First-principles data

GaIn₂P₂Sb (Cm, monoclinic); r2SCAN meta-GGA; computed band gap: 0.30 eV
SnGeTe₃ (Ima2, orthorhombic), (010) surface plane, 18.9 Å film; HSE06 hybrid DFT; computed band gap: 0.00 eV
Zr₂Si (dizirconium silicide) (P6̄2m, hexagonal), (101̄0) surface plane, 6.3 Å film; HSEsol; computed band gap: 0.00 eV; vs measured: bulk Zr2Si (tetragonal, I4/mcm): band gap = 0 eV (metallic, no gap)
SnLa₂O₅ (Pbam, orthorhombic); GW (G0W0@PBE); computed band gap: 3.64 eV
AuLa₅ (P4/mmm, tetragonal), (110) surface plane, 5.3 Å film; r2SCAN meta-GGA; computed band gap: 0.00 eV
Pd₄NiCu₅Rh₂ (I4mm, tetragonal); DFT (PBEsol); computed band gap: 0.00 eV
KNi2Se2 (I4/mmm); HSE06 hybrid DFT (remark: doubtful: it relaxed to a cell whose proportions differ from the given one's by over 8%); computed band gap: 0.00 eV; vs measured: band gap = 0 eV (metallic, no gap)
Cu₃Pd (P6₃/mmc, hexagonal); HISS; computed band gap: 0.00 eV; vs measured: Cu3Pd (Fm-3m): band gap = 0 eV (a metal, no gap)
Zr2Al3 (Fdd2), (100) surface, 11.9 Å film; DFT-LDA; computed band gap: 0.00 eV
InNi₂Sc₂, (100) slab, about 7 Å thick (on the ordered crystal's own axes); DFT-LDA; computed band gap: 0.00 eV
Sn₄NiLa₂ (Amm2, orthorhombic), (010) surface plane, 9.0 Å film; HSE06 hybrid DFT; computed band gap: 0.00 eV
Cu₅Au₆Ni (Immm, orthorhombic), (001) surface plane, 17.9 Å film; HSE03; computed band gap: 0.00 eV